According to WC, cubic Cs₂NaFeF₆ (space group Fm3̄m, No. 225) has a magnetic moment of 0.50 Bohr magnetons per atom.

According to optB88-vdW, tetragonal PtPdSi (space group I4̄m2, No. 119) (remark: doubtful: it includes the strain energy of another functional's geometry) has an E_f of -0.57 eV atom⁻¹.

At the PBE level, orthorhombic AlNbO₄ (space group Cmmm, No. 65) (+2.4% (010) biaxial strain) shows a first-shell O bond distance (max.) of 2.011 Å and a strain perpendicular to the (010) plane of -1.549 %.

According to PBE, trigonal AuAgSn₂ (space group P3m1, No. 156) has an E_f of -0.09 eV atom⁻¹.

At the PBE level, orthorhombic MgMn₂O₄ (space group Fddd, No. 70) shows a max. atomic spin moment m_s of 3.536 μB.

At the PBE+U level, rhombohedral Ca₃MnPtO₆ (space group R3̄c, No. 167) shows an E_f of -2.50 eV atom⁻¹.

According to PBE, rhombohedral GaB₃As₄ (space group R3m, No. 160) has a density of states within about 0.2 eV of the Fermi energy of 0.054 states/eV per atom.

At the WC level, CsCl-type AgLa (space group Pm-3m) shows a mean atomic volume of 26.5 A^3/atom. Experiment gives it a volume of 26.58 Å³/atom (diffraction).

At the PBEsol level, PdMnSb (space group I-4m2) (remark: not the ground state) shows an E_f of -0.12 eV atom⁻¹.

At the MACE-MPA-0 (machine-learned potential) level, monoclinic Fe₂CoNiB₄ (space group Pm, No. 6) shows a B_0 of 253 GPa.

At the PET-MAD-S 1.6 (machine-learned potential) level, tetragonal KCdSb (space group P4/nmm, No. 129) (-1% (001) biaxial strain) shows a frequency of the lowest Γ-point optical mode (negative values denote imaginary frequencies) of 49.64 cm-1.

At the r2SCAN level, rhombohedral ordered In₀.₅Ga₀.₅Bi (space group R3̄m, No. 166) shows a mean atomic volume of 28.4 A^3/atom.

At the PBE level, rhombohedral ScVC₂ (space group R3̄m, No. 166) shows a density of states within about 0.2 eV of the Fermi energy of 0.219 states/eV per atom and an average Fermi velocity of 4.064 10⁵ m/s.

At the PBEsol level, monoclinic AgMgBO₃ (space group C2/c, No. 15) (using the NaMgBO₃ cell parameters) shows a calculated smallest direct gap of 1.750 eV.

At the HSE06@PBE level, tetragonal ordered Ga₀.₅Al₀.₅N (space group P4/mmm, No. 123) shows a calculated smallest direct gap of 3.165 eV.

At the PBE level, KFe2S6 (space group Fd-3m) (remark: not the ground state) shows a density of states within about 0.4 eV of the Fermi energy of 0.805 states/eV per atom, a spin polarization near the Fermi level of -31.09 % and a max. atomic spin moment m_s of 1.757 μB.

According to r2SCAN, hexagonal RhCo (space group P6̄m2, No. 187) (+1.5% (112̄0) biaxial strain) (remark: doubtful: it includes the strain energy of another functional's geometry) has an energy relative to the unstrained structure of 0.349 meV atom⁻¹.

At the r2SCAN level, NbVO5 (space group Pmn21) (-1% uniaxial strain along [010]) shows an energy relative to the unstrained structure of 0.692 meV atom⁻¹ and an axial stress under uniaxial loading (tensile positive) of -1.424 GPa.

At the PBEsol level, Cd7S2Se5 (space group R-3m) shows a mean atomic volume of 21.8 A^3/atom.

According to PBEsol, rhombohedral MgMn₄S₆ (space group R3̄, No. 148) (-3.6% biaxial strain in (0001), no Poisson relaxation) has a mean nearest-neighbour distance of 2.322 Å, a shortest S nearest-neighbour distance of 2.305 Å and a first-shell S bond distance (max.) of 2.450 Å.

According to PBE0, hexagonal CdS (P = 3 GPa) has a calculated band gap E_g of 2.81 eV. In the lab, CdS (wurtzite, P63mc) at ambient pressure shows a band gap of 2.42 eV (at Γ).

At the PBE level, tetragonal Tc₂FeAs (space group I4̄, No. 82) shows a lattice parameter a of 9.572 Å and a unit-cell edge length c of 4.883 Å.

At the PBEsol level, tetragonal Au₂Ag₃Cu₃ (space group P4mm, No. 99) shows a calculated band gap E_g of 0.00 eV.

According to WC, Hf2Ti2C3N (space group R-3m) (+2% biaxial strain in the (0001) plane) has a density of states within about 0.2 eV of the Fermi energy of 0.155 states/eV per atom.